Simulation summary

Crystal, Symmetry, measured, Theory, V/N [Å^3/atom]
MgZnGe2As4, Pc, -, r²SCAN, 23.6
BaSnO3, Pnma, BaSnO3 (Pm-3m): volume = 13.87 Å³/atom (diffraction), GGA-PBEsol, 18.0
RuPt7, Fm-3m, -, GFN1-xTB (tight binding), 17.0
CaSn2Se3, Immm, -, optB86b-vdW, 27.0